Calculated properties

According to r2SCAN, HfNb$_{11}$N$_{20}$ in Pm has a cell volume per atom of 13.0 Å³ per atom.

At the HSE06 level, ThB$_{2}$O$_{5}$ in Pnc2 shows a cell volume per atom of 8.9 Å³ per atom. Measurements on ThB2O5 (C2/c) find a volume of 12.59 Å³/atom (diffraction).